Computed values

| Compound | Symmetry | System | Theory | Electron-phonon resistivity at 300 K [μΩ-cm] | lab value |
|---|---|---|---|---|---|
| TaVC | Cm | - | r2SCAN | 40.8 | - |
| intermetallic Mo<sub>2</sub>RhNi | No. 47 | - | PBEsol | 17.2 | - |
| intermetallic MgCuGa | No. 189 | keeping the MgCuAl lattice | PBEsol | 11.2 | - |
| intermetallic Nb<sub>2</sub>TaMo<sub>3</sub> | No. 10 | - | PBEsol | 5.7 | - |
| ruthenium aluminide | No. 123 | - | PBEsol | 6.6 | RuAl (Pm-3m): resistivity = 14.3 μΩ cm (polycrystal, 300 K, van der Pauw) |
| Ag2CuIn | Imm2 | - | r2SCAN | 6.1 | - |
| intermetallic ZnCd<sub>2</sub> | No. 225 | - | PBEsol | 5.3 | - |
| ordered Hf<sub>0.5</sub>Ti<sub>0.5</sub>Si | No. 38 | - | PBEsol | 14.2 | - |